- BaPbHf$_{2}$O$_{6}$ (P4/mmm, tetragonal): SevenNet-l3i5 (machine-learned potential) polycrystalline shear modulus in the Voigt-Reuss-Hill approximation 87.26 GPa, Hill-averaged Young's modulus 221.5 GPa, C$_{11}$ 307.6 GPa, C$_{12}$ 88.05 GPa, C$_{13}$ 85.17 GPa, C$_{33}$ 309.3 GPa
- SrCdPCl (Pmm2, orthorhombic): PET-OMat-S (machine-learned potential) polycrystalline shear modulus in the Voigt-Reuss-Hill approximation 14.26 GPa, Hill-averaged Young's modulus 37.37 GPa, Poisson's ratio (Voigt–Reuss–Hill average) 0.310, longitudinal wave speed c$_{L}$ in a polycrystal 3.571 km s⁻¹, isotropic aggregate V$_{S}$ 1.872 km s⁻¹, Debye temperature Θ$_{D}$ from the average sound velocity 207.3 K
- WMoS4 (P-3m1): GFN1-xTB (tight binding) (remark: doubtful: it relaxed to a cell whose proportions differ from the given one's by over 8%) polycrystalline shear modulus in the Voigt-Reuss-Hill approximation 30.90 GPa, Hill-averaged Young's modulus 78.89 GPa, C$_{11}$ 178.0 GPa, C$_{12}$ 40.67 GPa, C$_{13}$ 13.35 GPa
- TaNbC$_{2}$ (C2/m, monoclinic): MACE-MPA-0 (machine-learned potential) polycrystalline shear modulus in the Voigt-Reuss-Hill approximation 199.4 GPa, Hill-averaged Young's modulus 504.9 GPa, Poisson's ratio (Voigt–Reuss–Hill average) 0.266, longitudinal wave speed c$_{L}$ in a polycrystal 7.564 km s⁻¹, isotropic aggregate V$_{S}$ 4.272 km s⁻¹, Debye temperature Θ$_{D}$ from the average sound velocity 630.1 K
- barium zirconium oxide (Pm$\bar{3}$m, cubic), on the lattice of BaMoO3: PBEsol polycrystalline shear modulus in the Voigt-Reuss-Hill approximation 133.2 GPa, Hill-averaged Young's modulus 342.0 GPa, C$_{11}$ 520.8 GPa, C$_{12}$ 135.4 GPa, C$_{44}$ 103.6 GPa [experiment: unstrained BaZrO3 (Pm-3m): shear modulus 97.2 GPa (polycrystal, 96% dense, 298 K), Young's modulus 240.5 GPa (polycrystal, 96% dense, 298 K)]
- gallium(III) antimonide (F$\bar{4}$3m, cubic), on the lattice of InSb: PBEsol polycrystalline shear modulus in the Voigt-Reuss-Hill approximation 21.38 GPa, Hill-averaged Young's modulus 44.88 GPa, C$_{11}$ 39.88 GPa, C$_{12}$ 4.97 GPa, C$_{44}$ 24.49 GPa, Poisson's ratio (Voigt–Reuss–Hill average) 0.050 [experiment: unstrained GaSb (cubic, F-43m): Young's modulus 76 GPa (298 K); unstrained GaSb (phase not stated): shear modulus 34.2 GPa (isotropic average); unstrained GaSb (zincblende, F-43m): Poisson's ratio 0.31]
- B$_{4}$P$_{2}$AsSb (R3m, rhombohedral): PET-OMat-S (machine-learned potential) polycrystalline shear modulus in the Voigt-Reuss-Hill approximation 111.9 GPa, Hill-averaged Young's modulus 260.6 GPa, C$_{11}$ 282.6 GPa, C$_{12}$ 56.64 GPa, C$_{13}$ 42.49 GPa, C$_{33}$ 317.1 GPa
- Y$_{2}$ScAlN$_{4}$ (P2/m, monoclinic): RPBE polycrystalline shear modulus in the Voigt-Reuss-Hill approximation 104.2 GPa, Hill-averaged Young's modulus 258.4 GPa, Poisson's ratio (Voigt–Reuss–Hill average) 0.240, longitudinal wave speed c$_{L}$ in a polycrystal 7.801 km s⁻¹, isotropic aggregate V$_{S}$ 4.564 km s⁻¹
- SnSiO4 (C2): MACE-MPA-0 (machine-learned potential) polycrystalline shear modulus in the Voigt-Reuss-Hill approximation 19.37 GPa, Hill-averaged Young's modulus 48.96 GPa, Poisson's ratio (Voigt–Reuss–Hill average) 0.264, longitudinal wave speed c$_{L}$ in a polycrystal 4.383 km s⁻¹, isotropic aggregate V$_{S}$ 2.482 km s⁻¹, Debye temperature Θ$_{D}$ from the average sound velocity 310.4 K
- zincblende indium monophosphide: AM05 polycrystalline shear modulus in the Voigt-Reuss-Hill approximation 32.71 GPa, Hill-averaged Young's modulus 83.85 GPa, C$_{11}$ 92.69 GPa, C$_{12}$ 49.64 GPa, C$_{44}$ 43.31 GPa [experiment: shear modulus 34 GPa, Young's modulus 86 GPa, C11 102.2 GPa (single crystal, 298 K), C12 57.6 GPa (cubic ZnS structure), C44 46 GPa]
- Sr$_{4}$Al$_{2}$TaNbO$_{12}$ (I4/mmm, tetragonal): PBE polycrystalline shear modulus in the Voigt-Reuss-Hill approximation 108.0 GPa, Hill-averaged Young's modulus 265.9 GPa, C$_{11}$ 326.3 GPa, C$_{12}$ 100.6 GPa, C$_{13}$ 95.22 GPa
- PbSi$_{9}$ (I$\bar{4}$, tetragonal): GFN1-xTB (tight binding) polycrystalline shear modulus in the Voigt-Reuss-Hill approximation 39.97 GPa, Hill-averaged Young's modulus 102.2 GPa, C$_{11}$ 121.8 GPa, C$_{12}$ 49.33 GPa, C$_{13}$ 57.60 GPa